Calculations on perovskite LaLuO₃ (+1% (001) biaxial strain) with PET-MAD-S 1.6 (machine-learned potential) yield a mean atomic volume of 15 Å³/atom.

With PET-MAD-S 1.6+D3(BJ) (machine-learned potential), we obtain for AlBrClI (space group No. 11) a mean atomic volume of 35 Å³/atom.

Calculations on AlMgNi₂ (space group No. 123) with r²SCAN+rVV10 yield a mean atomic volume of 13 Å³/atom.

With DFT (r2SCAN), we obtain for Pb₃Se₄Sn (space group No. 166) (-1% (0001) biaxial strain) a mean atomic volume of 29 Å³/atom.

Calculations on NaS₃Sb (space group No. 36) with rVV10 yield a mean atomic volume of 24 Å³/atom.

With rVV10, we obtain for Cl₂SSc₂Se (space group No. 25) a mean atomic volume of 24 Å³/atom.

With PET-OMat-S (machine-learned potential), we obtain for Al₂La₂SSe₃ (space group No. 6) a mean atomic volume of 24 Å³/atom.

With DFT (LDA), we obtain for Bi₄GeTe₇ (space group No. 164) a mean atomic volume of 32 Å³/atom.

With hybrid DFT (HSE06), we obtain for F₆KLiZr (space group No. 149) a mean atomic volume of 16 Å³/atom.

Calculations on NbTa₄Ti (space group No. 216) with DFT (LDA) yield a mean atomic volume of 18 Å³/atom.

With DFT (PBEsol), we obtain for HfInNY₂ (space group No. 123) a mean atomic volume of 20 Å³/atom.

With DFT (r2SCAN), we obtain for AlCu (space group No. 191) (+2.4% [11̄00] uniaxial strain) a mean atomic volume of 15 Å³/atom. When unstrained AlCu (C2/m) is measured, the volume is 14.03 Å³/atom (diffraction).